Simulation summary

Within DFT (PBEsol), Mg3Sn3Zn2O8 in P4mm, no. 99 is found to have a volume of 12.5 Å³/atom.

Within PET-MAD-S 1.6 (machine-learned potential), Ti4MgCd in Cmmm is found to have a volume of 18.3 Å³/atom.

RuGe2 in C2/m, no. 12 (20 GPa) was studied in HSE03, where its volume equals 13.9 Å³/atom.

Y2SSe2 in C2/m, no. 12 was studied in DFT (PBEsol) (remark: doubtful), where its mean electron mass equals 0.37 m_e.

WSSe in R3m, no. 160 (6 GPa) was studied in HSE06+D3(BJ), where its calculated band gap equals 1.14 eV. Measurements on WSSe (R3m) find an optical gap of 1.84 eV (film, 1 layer, photoluminescence band centre).

ordered Sn0.6Si0.4 in Imm2, no. 44 (uniaxial [010] strain of -1%) was studied in DFT (PBEsol), where its volume equals 28.2 Å³/atom.

Within DFT (PBEsol), TaCu2 in I4/mmm is found to have a density of states within about 0.2 eV of the Fermi level of 0.774 states/eV per atom, a mean Fermi velocity of 5.517 10⁵ m/s, a shear modulus (Hill average) of 55.34 GPa, a Young's modulus (Hill average) of 150.9 GPa, an elastic constant C11 of 230.3 GPa and an elastic constant C12 of 161.6 GPa.

Within DFT (PBEsol), white tin (Sn) (uniaxial [100] strain of -1.2%) (remark: doubtful) is found to have an energy relative to the unstrained cell of -0.901 meV/atom.

Within PET-OMat-S (machine-learned potential), ordered Sr0.75Ca0.25Se2 in P2, no. 3 is found to have an energy of formation of -1.30 eV/atom.

BeAgAuGeS4 in I-4, no. 82 was studied in r2SCAN meta-GGA, where its volume equals 19.6 Å³/atom.

Within SOGGA, B2 AuMg in Pm-3m (+2.25% biaxial strain in the (001) plane) is found to have a density of states within about 0.2 eV of the Fermi level of 0.280 states/eV per atom, a mean Fermi velocity of 13.40 10⁵ m/s, an energy relative to the unstrained cell of 2.848 meV/atom and a mean in-plane stress, positive in tension of 1.549 GPa.

Within r2SCAN meta-GGA, ScZrRuFe in F-43m, no. 216 (-2.25% (001) biaxial strain) is found to have a lowest optical phonon at the zone centre (negative if imaginary) of 190.8 cm⁻¹.

Within r2SCAN meta-GGA, ZnGeN2 in R3m, no. 160 (remark: without LO-TO splitting) is found to have a top optical phonon of 793 cm-1. As measured, ZnGeN2 (Pna21) has a highest zone-centre phonon of 785.9 cm⁻¹ (single crystal, polarized micro-Raman).

Within DFT (PBEsol), Zr6CdGa in Pm-3 is found to have a Poisson's ratio (Hill average) of 0.262, a longitudinal speed of sound in a polycrystal of 5.101 km/s, a transverse speed of sound in a polycrystal of 2.899 km/s and an elastic Debye temperature of 349.9 K.

Within DFT (PBEsol), Zn2CdHgS3Se in Amm2 (+1.5% biaxial strain in the (100) plane) is found to have a calculated band gap of 0.38 eV.

Within HSE06+D3, ZrCl4 in I-42m, no. 121 is found to have a lowest optical phonon at the zone centre (negative if imaginary) of 50.99 cm⁻¹.

Within HISS, AlGe3C3N in Pm, no. 6 is found to have a volume of 11.4 Å³/atom.

ordered PbGe0.4Si0.6 in Imm2, no. 44 was studied in r2SCAN meta-GGA, where its density of states within about 0.2 eV of the Fermi level equals 0.374 states/eV per atom.

Co3NiFe4 in Im-3m, no. 229 was studied in MACE-MPA-0 (machine-learned potential), where its lowest optical phonon at the zone centre (negative if imaginary) equals 116.4 cm⁻¹.

PtAl5 in P-3m1, no. 164 was studied in DFT-LDA, where its calculated band gap equals 0.00 eV.

Within r2SCAN meta-GGA, SiC in Imm2 (-1.6% biaxial strain in the (100) plane) is found to have an energy relative to the unstrained cell of 9.987 meV/atom and a mean in-plane stress, positive in tension of -9.375 GPa.

CuAlSTe in I2_12_12_1, no. 24 was studied in DFT (PBEsol), where its hole mass (harmonic mean over directions) equals 0.321 m_e, its shear modulus (Hill average) equals 28.78 GPa, its Young's modulus (Hill average) equals 75.98 GPa, its Poisson's ratio (Hill average) equals 0.320 and its longitudinal speed of sound in a polycrystal equals 4.814 km/s.

Within SOGGA11, Co2Pt in P-3m1, no. 164 is found to have a calculated band gap of 0.00 eV.

Within RPA@r²SCAN, V5Ru in Cmmm, no. 65 is found to have an energy of formation of -0.24 eV/atom.

HfNbSnS6 in R3, no. 146 was studied in r2SCAN meta-GGA (remark: doubtful: it includes the strain energy of another functional's geometry), where its energy of formation equals -1.10 eV/atom.

YTlSnI6 in P312, no. 149 was studied in PET-OMat-S (machine-learned potential), where its shear modulus (Hill average) equals 4.34 GPa, its Young's modulus (Hill average) equals 11.46 GPa, its elastic constant C11 equals 20.61 GPa, its elastic constant C12 equals 11.17 GPa, its elastic constant C13 equals 7.02 GPa and its elastic constant C33 equals 11.42 GPa.

Within HSE06 hybrid DFT, Li2InBS4 in I-4, no. 82 is found to have a lowest optical phonon at the zone centre (negative if imaginary) of 116.7 cm⁻¹.

CsKPdICl3 in Pm, no. 6 was studied in DFT (PBEsol), where its transverse speed of sound in a polycrystal equals 1.322 km/s and its elastic Debye temperature equals 134.6 K.

Within PET-OMat-S (machine-learned potential), CdHg2Zn2Se5 in I-4m2 (+1% biaxial strain in the (001) plane) is found to have an energy relative to the unstrained cell of 0.856 meV/atom and a mean in-plane stress, positive in tension of 0.494 GPa.

Within r²SCAN+SOC, ScTi2InC in P4/mmm is found to have an energy of formation of -0.70 eV/atom.

Within optB88-vdW, ordered Ba0.75Sr0.25C2 in C2, no. 5 (remark: doubtful) is found to have a hole mass (harmonic mean over directions) of 4.277 m_e.

Within HISS, Zn2Sn2AsBiSb2 in C2, no. 5 (remark: doubtful) is found to have a calculated band gap of 0.37 eV.